At the PBEsol level, magnesium at the iron position (site 1 of 3) in Fe-Ga compound FeGa [No. 166] (1 of 13 replaced) shows a lattice parameter a of 12.39 Å, a unit cell dimension c of 7.561 Å, an average distance from the dopant site to its 12 nearest neighbors of 2.547 Å and a change in average atomic volume of 2.364 %.

Experiment gives bulk LaLuO3 (perovskite, Pnma) an optical gap of 5.6 eV. At the LDA level, a (11-20) slab of lanthanum lutetium oxide [No. 156] (7.5 Å thick layer) shows a computed lowest direct bandgap of 3.022 eV.

At the r2SCAN+D3(BJ) level, a freestanding sheet of Hf3Zr2S8Te2 [No. 8] (2-layer slab) shows a CBM depth below vacuum of 5.1 eV.

According to PBEsol, the (110) surface of NaBa2O6I [Fm-3m] (5.9 Å film) has a computed lowest direct bandgap of 2.256 eV.

According to HSE06, a neutral O vacancy in Zr5N5O2 [C2/m] (36-atom cell, from the pure elements) (remark: doubtful: it includes the strain energy of another functional's geometry) has an E_f of 6.1 eV.

According to SG4, magnesium at the tin position (site 1 of 2) in Au-In-Sn compound Au3In4Sn2 [No. 156] (1 of 8 replaced) has a density of states N(E) averaged over approximately EF ± 0.4 eV of 0.332 states/eV per atom.

At the MS1 level, a neutral phosphorus antisite on the arsenic site in Al3PAsSb [No. 21] (72-atom supercell, elemental reference states) (remark: doubtful: it includes the strain energy of another functional's geometry) shows an E_f of -0.2 eV.

At the rVV10 level, TaW3S2Se6 [No. 6] shows a density of states N(E) averaged over approximately EF ± 0.4 eV of 0.289 states/eV per atom.

According to HSE06+D3(BJ), a sheet of GdSI [Pmmn] (1 layer) has a directionally averaged hole effective mass (harmonic mean) of 0.441 mₑ and a largest atomic spin magnetic moment of 7.017 μ_B.

According to HSE06, Zr substituting for Cu in La2Cu2O5 [Pbam] (1 in 8) has a substitution energy of -7.4 eV.

According to PBEsol, a (100) slab of Zr6B2CS3 [No. 12] (7.5 Å thick layer) (remark: doubtful) has a density of states N(E) averaged over approximately EF ± 0.2 eV of 0.315 states/eV per atom.

According to HSE06, a (100) slab of potassium calcium bromide (K2CaBr4) [No. 12] (6.1 Å thick layer) has a CBM depth below vacuum of 1.5 eV.

According to optB88-vdW, molybdenum at the mercury position in cinnabar-type mercury(II) selenide [No. 154] (1 of 12 replaced) (remark: doubtful: the moment doesn't fit the electron count, so bands are partly filled on this k-mesh) has a computed energy gap between occupied and unoccupied states of 0.000 eV.

At the r2SCAN+D3(BJ)+SOC level, a (100) slab of perovskite strontium hafnium sulfide (7.0 Å thick layer) shows a specific surface energy of 0.8 J m-2.

According to LDA, the (11-20) surface of Pb2CdSTe2 [P-3m1] (6.5 Å film) has a computed lowest direct bandgap of 0.686 eV.

At the PBEsol+DMFT level, a (100) slab of CaRhGeSi2 [No. 107] (6.2 Å thick layer) shows a maximum PM-phase persistent d-shell moment of 0.042 μ_B, a maximum instantaneous local moment of a d shell of 1.126 μ_B and a quasiparticle mass enhancement 1/Z of 1.021.

Measurements on Ni0.5Pt0.5 (alloy, Fm-3m) find an ordered moment of 0.28 μB (for Ni, magnetic diffuse neutron scattering). At the PBEsol level, L10 NiPt [P4/mmm] shows a density of states N(E) averaged over approximately EF ± 0.4 eV of 1.503 states/eV per atom, a spin polarization near the Fermi level of -34.05 % and a largest atomic spin magnetic moment of 0.709 μ_B.

According to r2SCAN, cadmium at the zirconium position in CrB-type zirconium monosilicide (dopant: Cd, 12.5%) has a density of states N(E) averaged over approximately EF ± 0.4 eV of 0.376 states/eV per atom.

According to r2SCAN+rVV10+SOC, indium at the germanium position in GeSi5 [No. 3] (1 of 8 replaced) has a computed largest gap near EF of 0.479 eV and a computed energy gap between occupied and unoccupied states of 0.000 eV.

According to PBEsol, neutral interstitial selenium in manganese monoselenide [No. 119] (Se-rich limit, 32-atom supercell) has an E_f of 0.7 eV.

According to SevenNet-l3i5 (machine-learned potential), Hf5SnSb2 [I4/mcm] has an elastic stiffness constant C44 of 26.59 GPa, a polycrystalline Poisson's ratio ν (Hill average) of 0.371, a polycrystalline longitudinal sound velocity of 3.731 km/s, a polycrystalline shear wave velocity of 1.691 km/s and a Debye temperature from elastic constants of 203.2 K.

At the PBEsol level, the Mn-Ga compound Mn3Ga4 [No. 166] shows a bulk modulus K of 122 GPa.

According to LDA, LaCO [No. 12] has a computed lowest direct bandgap of 2.895 eV.

According to HISS, the neutral scandium vacancy in calcium scandium sulfide (CaScS2) [No. 166] (28-atom supercell) has a density of states N(E) averaged over approximately EF ± 0.4 eV of 0.281 states/eV per atom.

According to SevenNet-l3i5 (machine-learned potential), the Ba-Mg-Ag compound BaMgAg [No. 129] has a volume of 32 Å^3/atom.

At the HSE06 level, the (110) surface of HfPdCuIn [F-43m] (11.3 Å film) shows a work function φ of 4.2 eV.

At the r2SCAN level, a (100) slab of Y-Ni-Cu compound Y2Ni2Cu3 [No. 12] (4.4 Å thick layer) shows a specific surface energy of 1.1 J m-2.

At the LDA level, the Y-Cu-Ga compound YCu2Ga2 [No. 139] shows a density of states N(E) averaged over approximately EF ± 0.4 eV of 0.484 states/eV per atom.

According to HSE06, Y2CdZnAs2O2 [No. 115] has a directionally averaged hole effective mass (harmonic mean) of 0.361 mₑ.

At the PBEsol level, arsenic at the tellurium position (site 2 of 4) in Cd7Se3Te4 [No. 1] (1 of 8 replaced) shows a computed largest gap near EF of 0.289 eV and a computed energy gap between occupied and unoccupied states of 0.000 eV.

According to r2SCAN+D3(BJ), a freestanding sheet of Sb6S2Se2Te5 [No. 12] (1 ML) has a CBM depth below vacuum of 4.4 eV.

At the r2SCAN level, rubidium hexachlorohafnate [No. 148] (remark: doubtful: it includes the strain energy of another functional's geometry) shows a formation energy per atom of -2.3 eV atom⁻¹.